DFT results

Task: estimate the r2SCAN+rVV10 result for chalcopyrite copper gallium ditelluride.
Answer: γ_(001) for the most stable termination 0.511 J/m^2

Task: estimate the r2SCAN result for the (101) surface of AgZn2GaO4 (I-42m).
Answer: ionization potential (IP) 5.9 eV

Q: What does HSE06 give for MgZnSn2As4 (I-4)?
A: The calculated smallest direct band-gap energy E_g,dir is 0.98 eV and the calculated band gap with SOC is 0.87 eV.

Q: What does r2SCAN give for V2O3(SeO4)2 (C2/c)?
A: The optical dielectric constant calculated with r2SCAN is 4.10.

Q: What does r2SCAN give for a (102)-oriented surface of La2FeO5 (P2_1/c)?
A: The E_surf is 0.5 J/m^2.

Task: estimate the r2SCAN+rVV10 result for MgRuSb (P4/nmm).
Answer: compression modulus 100 GPa

Q: What does a hybrid's calculation of manganese's light (HSE06 ΔSCF on r2SCAN+U's structure, scaled to measurement) give for hexagonal rubidium magnesium trifluoride (P6_3/mmc)?
A: The E_em(Mn²⁺) is 2.175 eV.

Q: What does HSE06+D3 give for magnesium indium telluride (I-4)?
A: The atomic volume is 33 Å3/atom.

Task: estimate the r2SCAN result for UPtSi (C2/m) (face: (0 0 1)).
Answer: γ_(001) for the most stable termination 1.34 J/m^2 and WF of the (001) termination with the lowest surface energy 2.92 eV

Q: What does r2SCAN+rVV10 give for 2H-carborundum (P6_3mc)?
A: The m_e* is 0.35 m₀.
Experimentally, SiC (α, wurtzite, P63mc) has an electron mass of 0.6 m_e.

Task: estimate the r2SCAN+rVV10 result for NASICON-type sodium dizirconium tris(phosphate).
Answer: elongation ratio of the Wulff shape 1, equilibrium crystal shape (ECS) flatness 1.068, proportion of the equilibrium particle surface occupied by the dominant facet type 75 %, weighted surface energy γ̄ (Wulff shape) 1.00 J/m^2, E_f of a 5 nm nanoparticle -2.849 eV per atom and sphericity (Wulff construction) 0.87

Task: estimate the r2SCAN result for YB3O6 (Ibam).
Answer: modulus of rigidity (G) 64 GPa and elastic modulus 169 GPa